First-principles data

According to r2SCAN+rVV10, a two-dimensional (2D) nanosheet of Sb2Ge3O9 (P63/m) (2 layers thick) has a hole mass (harmonic mean over directions) of 1.959 m_e.
According to DFT-PBE, TaMoN2 (P-3m1) has a bulk modulus of 337 GPa.
At the PET-MAD-S 1.6 (machine-learned potential) level, a substitutional Si impurity at the Al site (Si_Al) in Hf2CuAl3 (R-3m) (site fraction 1/12) shows a substitution energy of 0.0 eV.
According to DFT-PBEsol, gamma-TiCu(100) (t_film = 4.7 Å) has a density of states within about 0.2 eV of the Fermi level of 1.144 states/eV per atom.
At the DFT-HSE06 level, WVS2Se2 (P3m1) shows a largest spin moment on one atom of 1.195 μB.
According to PET-OMat-S (machine-learned potential), a neutral Li interstitial (Li_i) in Sn5SiGe6 (P31m) (36-atom simulation cell, with respect to the elemental phases) has a formation energy of -0.4 eV.
According to MACE-MPA-0 (machine-learned potential), CrB-type CaSi (Cmcm) has a formation energy of -0.5 eV per atom. Measurements on it find a formation enthalpy of -99.2 kJ/mol (give or take 0.023, at 298 K, from vapour pressures by Knudsen effusion).
According to r2SCAN+rVV10, a two-dimensional (2D) nanosheet of TlGaSeTe (P63mc) (1-layer) has a density of states within about 0.2 eV of the Fermi level of 0.056 states/eV per atom.
According to PET-MAD-S 1.6 (machine-learned potential), HfSc3N4 (Pm-3m) has a volume of 11 Å³ per atom.
At the DFT-PBE level, the (001) surface of KNaTe (Pnma) (18.8 Å film) shows a mean distance to the nearest neighbour of 3.231 Å, a distance between the film's outermost nuclei of 17.39 Å and a shortest distance between two atoms of 3.016 Å.
At the DFT-PBEsol level, a neutral Ta vacancy in Ba2ZrTaO6 (Fm-3m) (40-atom cell, from the pure elements) shows a formation energy of 5.7 eV.
According to rev-vdW-DF2, a two-dimensional (2D) nanosheet of ScGe2SbSe5 (P3m1) (1-layer) has a mean electron effective mass of 0.38 electron masses.
According to DFT (LDA), InBi (P63/mmc) (remark: doubtful) has a mean Fermi velocity of 8.133 10⁵ m/s.
At the DFT-r2SCAN level, a neutral Ge-on-Ru antisite (Ge_Ru) (next to 1 Ge, 6 Ru and 6 Si) in Ru4GeSi3 (R3) (32-atom simulation cell, with respect to the elemental phases) (remark: doubtful: it includes the strain energy of another functional's geometry) shows a formation energy of 2.9 eV.
According to PET-OMat-S+D3(BJ) (machine-learned potential), InGaSeTe (R3m) has a volume of 29 Å³ per atom.
At the DFT-PBEsol level, the (001) facet of hafnium oxysulfide (HfOS) (P213) (t_film = 5.7 Å) shows a mean distance to the nearest neighbour of 2.104 Å and a distance between the film's outermost nuclei of 4.309 Å.